Calculated properties

Calculations on ZrSiC2 (space group R3m) (+1.5% [0001] uniaxial strain) with HSE06@PBE yield a calculated lowest direct bandgap of 1.740 eV. Calculations on CuAu-I ordered In0.5Ga0.5As (space group P-4m2) with DFT-PBEsol yield a K0 of 61 GPa. Calculations on ZnK4As2 (space group R-3m) with DFT-PBEsol yield a calculated electronic band gap of 0.8 eV. With DFT-PBEsol, we obtain for marcasite-type ruthenium diarsenide (space group Pnnm) (-2.25% (100) biaxial strain) a longest Ru bond length in the first coordination shell of 2.458 Å and a (100) out-of-plane strain of 1.618 %. When CaF2 (Fm-3m) is measured, the bulk modulus is 81 GPa (fluorite, isothermal, zero pressure). Calculations on fluorite calcium difluoride with DFT-PBE yield a K0 of 79 GPa. Calculations on ZnBeSeTe (space group P3m1) (-1.5% biaxial (0001) strain at constant perpendicular cell length) with DFT-PBEsol yield a mean nearest-neighbour distance of 2.309 Å, a d_min(Be–first shell) of 2.208 Å and a longest Be bond length in the first coordination shell of 2.403 Å. Experimentally, unstrained GaAs (F-43m) has a highest zone-centre phonon of 269.1 cm⁻¹ (polycrystal, 295 K, micro-Raman). With DFT-PBEsol, we obtain for zinc-blende gallium(III) arsenide (+1.2% [110] uniaxial strain) (remark: without LO-TO splitting) a highest optical phonon frequency at Γ of 267 cm-1. With GLLB-SC, we obtain for cubic tripotassium bismuthide an electron effective mass of 0.16 m0. Calculations on hcp magnesium metal (+3% (0001) biaxial strain) with DFT-PBE (remark: doubtful) yield an energy difference ΔE with respect to the unstrained lattice of 9.490 meV/atom. With DFT-PBEsol, we obtain for ordered AlP0.5As0.5 (space group P3m1) a lowest zone-centre optic mode frequency (negative when imaginary) of 82.64 cm-1, an average lattice thermal conductivity at 300 K of 45.12 W/(m K), an in-plane (⊥ c) lattice thermal conductivity at 300 K of 49.95 W/(m K), a κL,c(300 K) of 35.45 W/(m K) and an average κL at 300 K (isotopically pure) of 45.12 W/(m K). When GaN (P63mc) is measured, the volume is 11.52 Å³/atom (diffraction). Calculations on alpha-gallium(III) nitride with GFN1-xTB (tight binding) yield a cell volume per atom of 13 A^3/atom. When ZnS (zincblende, F-43m) at ambient pressure is measured, the hole mass is 0.59 m_e (300 K). Calculations on sphalerite (zinc(II) sulfide) (P = 1.5 GPa) with WC yield a hole effective mass mh* harmonically averaged over directions of 0.353 m0.